## NaHg, (001)-oriented slab, about 8 Å thick, with gallium in place of the outermost mercury
PBE results
density of states within about 0.2 eV of the Fermi level: 0.805 states/eV per atom

## tetragonal Be2GeSiAs4 (I-4, No. 82), substitutional Te impurity at the As site, 1 of 16 replaced
r²SCAN results
computed widest gap near the Fermi level: 0.714 eV
computed gap between filled and empty levels: 0.000 eV

## tetragonal CdZn2S3 (I-4m2, No. 119), (1 0 0) slab, slab thickness = 5.9 Å
PBE+U results
computed smallest direct gap: 2.108 eV

## monoclinic In4Ga2TeSe5 (Cm, No. 8), free-standing 2D crystal, 2L
PBE+D3(BJ) results
cleavage energy: 0.32 J/m2

## orthorhombic TiSi (Cmmm, No. 65), (0 1 0) slab, slab thickness = 10.3 Å
revPBE results
surface energy: 1.11 J/m2

## rhombohedral In2CS (R3m, No. 160)
PBE results
lattice constant a: 3.840 Å
lattice constant c: 20.11 Å
density: 5.309 g/cm³
mean distance to the nearest neighbour: 2.293 Å
shortest distance between two atoms: 2.174 Å

## YNiO3 (Pnma)
HSE06 results
computed band gap: 0.00 eV

## Bi4SeTe5 (P2/m), sheet, 2 layers
HSE06 results
computed smallest direct gap: 0.885 eV

## monoclinic In3Ga3Al4Sb10 (Pm, No. 6)
PBEsol results
remark: doubtful: the gap is so narrow that the bands may be inverted
mean electron mass: 0.02 m_e

## monoclinic ZrPtS2Se2 (Pm, No. 6)
MACE-MPA-0+D3(BJ) (machine-learned potential) results
bulk modulus: 49 GPa

## monoclinic Cd2P3I (C2/c, No. 15), (0 0 1) slab, slab thickness = 7.4 Å
PBEsol results
ionization energy: 4.80 eV

## rhombohedral Zr2W2C3 (R3m, No. 160), substitutional Fe impurity at the W site (site 1 of 2), 1 of 8 replaced
PBEsol results
substitution energy: 1.09 eV

## tetragonal AgI (P4/nmm, No. 129)
MACE-MPA-0+D3(BJ) (machine-learned potential) results
volume: 30.2 Å³/atom
experiment: AgI (P6mm): volume 34.45 Å³/atom (diffraction)

## monoclinic TaWC2 (C2/m, No. 12)
PET-MAD-S 1.6 (machine-learned potential) results
volume: 10.8 Å³/atom

## cubic PbGe (F-43m, No. 216), (1 1 0) slab, slab thickness = 13.6 Å
LDA results
remark: doubtful: it includes the strain energy of another functional's geometry
surface energy: 0.70 J/m2

## CuPt-ordered In2PAs (R3m)
rSCAN results
remark: doubtful: it includes the strain energy of another functional's geometry
energy of formation: -0.38 eV/atom